DFT results

formula	symmetry	expt.	theory	remark	Debye characteristic temperature from elastic data [K]
Sc2ZnHfO6	R3	-	PBEsol	-	480.1
Zn2SnCdTe4	#12	-	PBEsol	-	222.4
ZnCaOSe	#186	-	PBEsol+D3	-	336.7
YScCu2	P4/mmm	-	HSE06	-	314.0
InZnPtBa	#160	-	PBEsol	-	168.3
V2Co3Ni	Cmmm	-	PBEsol	-	533.1
In2PAs	C2/m	-	GFN1-xTB (tight binding)	-	193.0
InAu2Ag	#123	-	r²SCAN	-	134.1
MgBeSe2	P-4m2	-	LDA	-	319.5
ordered In0.5Ga0.5P0.75As0.25	#35	-	PET-OMAD-S (machine-learned potential)	-	306.1
Cs3RbAu2P2	Pm	-	PBEsol	-	112.3
CoFe3Ce2P4	#21	-	r²SCAN	-	488.0
GaInMnTe4	#82	-	r²SCAN	not the ground state	177.4
LiInS2	P-4m2	-	PBEsol	-	262.2
CuRbS	#194	-	HSE03	-	283.3
Hf3Ti2In	Cmmm	-	PBEsol	-	257.6
ordered Zr0.5Ti0.5Si	#38	-	SevenNet-l3i5 (machine-learned potential)	-	498.5
TlYSe2	#194	-	PBEsol	-	207.4
CuInSe2	P3m1	CuInSe2 (I-42d): Debye temperature 228 K (calorimetric, adiabatic microcalorimetry from 2 K)	r²SCAN	-	213.7
MgCdZnTe3	R3m	-	HSEsol	-	187.8
CdZn3SeS3	Amm2	-	Stillinger-Weber (force field)	-	335.0
BeCd2Zn5Se8	R3m	-	PBEsol	-	251.6
AuCs4Br3	#65	-	GAM	-	103.4
ZnK2SiTe4	#121	-	PBEsol	-	171.1
CuRh2Hf	#123	-	HSE06	-	366.4
NbBe2	#191	-	PBEsol	-	724.5
LaSH	#194	-	PBEsol	-	411.5
PtNiPd4Ru2Ge4	#121	-	SevenNet-l3i5 (machine-learned potential)	-	207.7
CuRhTe4	#10	-	HSEsol	-	229.4
Ta2Ba2O7	#12	-	PBEsol	-	223.0
ScHg2AgSe4	#121	-	PBEsol	-	137.9
CaKClBr2	#63	-	PBEsol	-	203.0